Computed values

SnY₂Tl₂S₅ (R3m)
functional: r2SCAN+rVV10
cell volume per atom: 26 Å³/atom

KCaO₈ (I4̄c2)
functional: r2SCAN
cell volume per atom: 17 Å³/atom

MoSbF₈ (C2/m)
functional: r2SCAN+U
cell volume per atom: 13 Å³/atom

Mg₃Sr₂H₁₀ (C2/m)
functional: r2SCAN
cell volume per atom: 11 Å³/atom

ordered MoTe₁.₅S₀.₅ (Cm)
functional: r2SCAN+D4
cell volume per atom: 25 Å³/atom

MnCs₂O₃ (C2/m)
functional: r2SCAN+U
cell volume per atom: 22 Å³/atom

Ac₂BaSi₂O₈ (R3̄)
functional: r2SCAN
cell volume per atom: 14 Å³/atom

CoFe₄Zr (F4̄3m)
functional: r2SCAN
cell volume per atom: 13 Å³/atom

EuAlB₂O₆ (R3̄)
functional: r2SCAN
cell volume per atom: 10 Å³/atom

AgMgGd (P6̄2m)
functional: PBE
cell volume per atom: 24 Å³/atom

LuAsTe (Pnma)
functional: r2SCAN
cell volume per atom: 24 Å³/atom

Na₂Se (P4/nmm), spin-unpolarized
functional: PBE
cell volume per atom: 25 Å³/atom
expt.: Na2Se (Fm-3m): volume = 26.31 Å³/atom (diffraction)

MoLiRbO₄ (R3c)
functional: r2SCAN
cell volume per atom: 19 Å³/atom

GdCmO₃ (P3̄m1)
functional: r2SCAN
cell volume per atom: 15 Å³/atom

AlEuSi (P6₃/mmc)
functional: r2SCAN
cell volume per atom: 23 Å³/atom

PdHgO₂ (C2/m)
functional: r2SCAN
cell volume per atom: 15 Å³/atom